First-principles data

compound  space group  case  theory  remark  result  lab value
antifluorite Li$_{2}$S  Fm$\bar{3}$m  (1 1 0)-oriented surface, 4.0 Å thick film  LDA (VWN)  doubtful: it includes the strain energy of another functional's geometry  surface energy σ 0.58 J/m2  -
SiC  P3m1  -  GGA-PBEsol  -  unit-cell edge length a 3.080 Å; lattice parameter c 12.60 Å  -
chalcopyrite CuInS$_{2}$  -  -  WC  -  volume 21.2 Å^3/atom  volume = 21.22 Å³/atom (diffraction)
LiO$_{4}$I  I4$_{1}$/a  -  PBE+D3(BJ)  -  volume 12.3 Å^3/atom  LiO4I (P21/c): volume = 14.40 Å³/atom (diffraction)
Cd$_{2}$ZnSeTe$_{2}$  P3m1  -  GGA-PBEsol  -  volume 30.1 Å^3/atom  -
ordered Sn$_{0.5}$Ge$_{0.5}$I$_{2}$  P2/m  -  rVV10  -  K$_{0}$ 19 GPa  -
RuPdSi$_{4}$  R$\bar{3}$m  neutral Vac$_{\mathrm{Ru}}$ defect, relative to the pure elements, supercell of 24 atoms  r²SCAN  doubtful: it includes the strain energy of another functional's geometry  energy of formation 2.34 eV  -
CrMoCN  P3m1  -  PET-OMat-S (machine-learned potential)  without LO-TO splitting  top zone-centre optical mode 632 cm^-1  -
ZrAsP  Pmc21  -  GGA-PBEsol  -  mean bond length at the P site for 7-fold coordination 2.732 Å  -
SnSSe  Imma  (1 1 0)-oriented surface, 10.6 Å thick film  GGA-PBE  -  electron affinity 5.18 eV  -
ordered Mg$_{0.5}$Zn$_{0.5}$O  Pmn2$_{1}$  neutral Vac$_{\mathrm{Zn}}$ defect, 32-atom supercell under +0.8% (001) biaxial strain ({0001} of the parent hexagonal lattice)  GGA-PBE  -  average outward breathing displacement of the defect's nearest neighbours 0.239 Å; maximum atomic displacement in the host lattice 0.248 Å  -
SnO  Pmn2$_{1}$  F$_{\mathrm{O}}$ defect, doped with 6.25% fluorine and biaxially strained by -0.5% in the (010) plane  revPBE+D3  -  calculated largest energy gap near the Fermi level 1.243 eV; calculated energy gap between occupied and unoccupied states 0.000 eV  undoped SnO (P4/nmm): band gap = 0.7 eV (indirect, approximate)
TaW$_{2}$Mo$_{2}$N$_{5}$  P3m1  C$_{\mathrm{N}}$ defect (next to 3 Mo and 3 W), substituted fraction x = 1/20  GGA-PBE  -  DOS near E$_{F}$ (about ±0.4 eV) 0.464 states/eV per atom  -
BaCuO3  P63/mmc  -  SevenNet-0 (machine-learned potential)  -  volume 14.1 Å^3/atom  -
A-type La$_{2}$O$_{3}$  -  (0001)-oriented surface, 12.1 Å thick film  HSE06@PBE  -  IP 6.59 eV  -
pyrite-type NiS$_{2}$  -  Sn$_{\mathrm{Ni}}$ defect, substituted fraction x = 1/8  GGA-PBEsol  -  energy of substitution 1.45 eV  -